Computed values

PtAu4 [Im-3m] by r²SCAN (remark: doubtful) -> electronic DOS in a window of about ±0.2 eV centered on the Fermi energy 0.422 states/eV per atom
trilithium antimonide (Li3Sb) [No. 225] by HSE06@PBE -> calculated direct band gap 2.996 eV; vs experimental value: Li3Sb (Fm-3m): smallest direct gap 3.1 eV (film, optical)
Ca2TiCrO6 [I4/mmm] by PBE+U -> net magnetic moment μ 0.00 Bohr magnetons per atom
YSc2Ga3N6 [C2], +1.5% biaxial strain in the (010) plane by GLLB-SC -> calculated band gap Eg 2.93 eV
wurtzite ZnSe [P63mc], -3% biaxial strain in the (0001) plane by WC -> harmonic mean of the directional hole effective masses 0.235 m₀; vs experimental value: unstrained ZnSe (phase not stated): hole mass 0.6 m_e (300 K, zincblende and wurtzite not distinguished)
Cd3SeTe2 [No. 156] by LDA -> calculated direct band gap 0.194 eV
W2MoReS8 [No. 187] by GFN1-xTB (tight binding) (remark: doubtful: it relaxed to a cell whose proportions differ from the given one's by over 8%) -> electronic DOS in a window of about ±0.4 eV centered on the Fermi energy 0.211 states/eV per atom
L12 Pd3Au, (110) biaxial strain, ε∥ = +2%, ε⊥ = 0 by GGA-PBE -> frequency of the lowest Γ-point optical mode (negative values denote imaginary frequencies) 104.5 1/cm
Ga5AlN6 [Cm], -2.4% biaxial strain in the (001) plane by PBE+D3 -> calculated direct band gap 2.123 eV
Fe2Co2PtNi3 [No. 99] by MACE-MPA-0 (machine-learned potential) -> formation energy per atom -0.09 eV atom⁻¹
In5AlN4As2 [No. 8] by GGA-PBEsol -> average distance from the N site to its 4 nearest neighbors 2.187 Å
ZrHfCl6 [No. 162] by rev-vdW-DF2 -> cell volume per atom 25.9 Å³/atom
strontium hafnium oxide (SrHfO3) [No. 127], (110) plane strained biaxially by -1.5% by GGA-PBE -> cell volume per atom 13.6 Å³/atom
rutile HfO2 [P42/mnm], at 3 GPa by GGA-PBEsol -> calculated band gap Eg 3.69 eV; vs experimental value: HfO2 (phase not stated) at ambient pressure: band gap 5.78 eV
HfMnNi2In [No. 136] by GGA-PBE -> cell volume per atom 15.7 Å³/atom
HfNbO4 [No. 88] by GGA-PBEsol (remark: doubtful: it includes the strain energy of another functional's geometry) -> formation energy per atom -3.16 eV atom⁻¹
WMoS4, nanosheet, uniaxially strained in-plane by -1.5%, normal to a shortest lattice vector by r²SCAN -> ionization energy 6.04 eV
Ga6AsSb5 [No. 8], (001) plane strained biaxially by +0.5% by GGA-PBEsol -> strain energy per atom 0.384 meV/atom, average in-plane stress (σxx + σyy)/2 (tensile > 0) 0.540 GPa
ZrTiGe2 [Pmmn], at 3 GPa by PET-OMat-S (machine-learned potential) -> cell volume per atom 17.4 Å³/atom
CsRbCl2 [No. 166] by PBE+D3 -> K0 12 GPa
TaNb4N5 [Amm2], +1.6% biaxial strain in the (001) plane by r²SCAN -> electronic DOS in a window of about ±0.2 eV centered on the Fermi energy 0.055 states/eV per atom, strain energy per atom 12.53 meV/atom, average in-plane stress (σxx + σyy)/2 (tensile > 0) 11.47 GPa
RuFe2Co [No. 123] by GGA-PBE -> ρ 9.127 g cm⁻³, mean NN distance 2.502 Å, cell parameter a 2.906 Å, c 5.852 Å, average distance from the Co site to its 14 nearest neighbors 2.666 Å
γ′-GaNi3 by LDA -> net magnetic moment μ 0.00 Bohr magnetons per atom; vs experimental value: GaNi3 (Pm-3m): saturation moment per atom 0.029 μB (doped with 0.1 at.% Fe; printed per Fe atom, magnetization)
NiAs-type PtSb [P63/mmc] by GGA-PBE -> calculated band gap Eg 0.00 eV; vs experimental value: band gap 0 eV (B8_1, a metal, no gap)